Computed values

Task: estimate the PET-OMat-S (machine-learned potential) result for MnCo2Ni (Pmm2, #25).
Answer: V/N 11 Å^3/atom

Q: What does PBE+D3(BJ) give for Ta3SeI7 (P6_3mc, #186) (under an applied pressure of 2 GPa)?
A: The cell parameter a is 7.443 angstrom, the c lattice constant is 13.03 angstrom, the density ρ is 8.022 g/cm^3 and the mean nearest-neighbour distance is 2.719 angstrom.

Q: What does DFT-PBEsol give for W2Cu (Fm-3m)?
A: The N(E) within ~0.2 eV of E_F is 0.856 states/eV per atom and the avg. Fermi velocity v_F is 4.583 10⁵ m/s.

Task: estimate the hybrid DFT (HSE06) result for an atomically thin sheet of CrNbSe4 (+2.4% equibiaxial in-plane strain).
Answer: calculated bandgap energy 0.0 eV

Q: What does rigid-ion Morse (force field) give for Ba2TiSnO6 (Pmm2, #25) (remark: doubtful)?
A: The V/N is 13 Å^3/atom.

Task: estimate the DFT (r2SCAN) result for Ni9Al2Ge (P4/mmm, #123) (ε_biax = +2.25% in the (100) plane) (remark: doubtful).
Answer: N(E) within ~0.4 eV of E_F 0.613 states/eV per atom and electron spin polarization in an energy window around E_F -43.99 %

Q: What does PET-OMAD-S (machine-learned potential) give for NiPtAg6Cu8 (Pm, #6) (+2.4% biaxial strain in (010), no Poisson relaxation)?
A: The strain energy is 14.74 meV atom⁻¹ and the mean in-plane normal stress in the tension-positive convention is 6.755 GPa.

Q: What does DFT-PBEsol give for MgCrO4 (Cmcm) (+2% uniaxial strain along [001])?
A: The V/N is 12 Å^3/atom.
As measured, unstrained MgCrO4 (Cmcm) has a volume of 11.78 Å³/atom (diffraction).

Task: estimate the DFT (r2SCAN) result for ordered Zr0.5Hf0.5O2 (P-4m2, #115) (under an applied pressure of 9 GPa) (remark: doubtful).
Answer: hole effective mass (harmonic mean over directions) 1.134 m0

Q: What does WC give for an atomically thin sheet of MoS2?
A: The hole effective mass (harmonic mean over directions) is 0.566 m0.

Q: What does DFT-PBEsol give for CoTi2 (Fm-3m, #225) (remark: without LO-TO splitting)?
A: The highest Γ-point phonon frequency is 274 cm-1.

Task: estimate the DFT (r2SCAN) result for SrNi3V4O12 (P-1, #2).
Answer: net magnetization 0.1 μ_B/atom

Task: estimate the PET-OMat-S (machine-learned potential) result for MnPtNi6 (Fm-3m).
Answer: E_form -0.1 eV per atom

Q: What does DFT (LDA) give for a sheet of SnGeSeTe (+1.6% uniaxial strain in its plane, at right angles to a shortest lattice vector) (remark: doubtful)?
A: The IP is 4.2 eV.

Q: What does PET-OMAD-S+D3(BJ) (machine-learned potential) give for HfPtS2Se2 (Pm) (+4.5% shear strain between [010] and [100]) (remark: without LO-TO splitting)?
A: The highest Γ-point phonon frequency is 338 cm-1.

Task: estimate the PBE+D3(BJ) result for CaBi2SnO6 (R-3, #148) (ε_biax = -1.5% in the (0001) plane).
Answer: strain energy 4.836 meV atom⁻¹ and mean in-plane normal stress in the tension-positive convention -3.475 GPa

Task: estimate the rev-vdW-DF2 result for ordered W0.25Mo0.75Te2 (Imm2, #44) (uniaxial strain ε = -1% along [100]) (remark: doubtful).
Answer: m_e* 0.47 m0

Q: What does DFT (r2SCAN) give for W2MoSi6 (C2/m, #12)?
A: The cell parameter a is 8.443 angstrom, the lattice parameter b is 3.207 angstrom, the c lattice constant is 9.631 angstrom, the density ρ is 8.706 g/cm^3, the mean nearest-neighbour distance is 2.587 angstrom and the angle β between the conventional lattice vectors a and c is 112.3 deg.

Q: What does DFT-PBE give for MnVO4 (P2_1/c, #14) (ε_biax = +1.6% in the (010) plane)?
A: The cell parameter a is 5.446 angstrom, the lattice parameter b is 4.448 angstrom, the c lattice constant is 5.483 angstrom, the density ρ is 4.692 g/cm^3, the mean nearest-neighbour distance is 1.905 angstrom and the shortest center-to-vertex distance in the O coordination polyhedron is 1.885 angstrom.

Task: estimate the HSE06@PBE result for 1T-SnSe2 (P-3m1, #164) (+2% biaxial strain in (0001), no Poisson relaxation).
Answer: calculated bandgap energy 0.9 eV
In the lab, unstrained SnSe2 (1T layered hexagonal (trigonal), P-3m1) shows a band gap of 1.21 eV (77.6 K, scanning tunneling spectroscopy).

Q: What does HSE03 give for an atomically thin sheet of BiSbSe3 (+4.8% equibiaxial in-plane strain)?
A: The calculated bandgap energy is 0.6 eV.

Q: What does PBE+D3(BJ) give for SnGeSi (P3m1) (-3% uniaxial strain along [11-20], other dimensions held)?
A: The calculated bandgap energy is 0.0 eV.

Q: What does PET-MAD-S 1.6 (machine-learned potential) give for Zr2Mo2C3Si (P6_3mc, #186) (uniaxial strain ε = -1% along [0001])?
A: The V/N is 13 Å^3/atom.

Q: What does MACE-MPA-0+D3(BJ) (machine-learned potential) give for NbS2Cl2 (C2/m, #12) (uniaxial strain ε = -0.8% along [100])?
A: The V/N is 22 Å^3/atom.
Measurements on unstrained NbS2Cl2 (C2/m) find a volume of 21.75 Å³/atom (diffraction).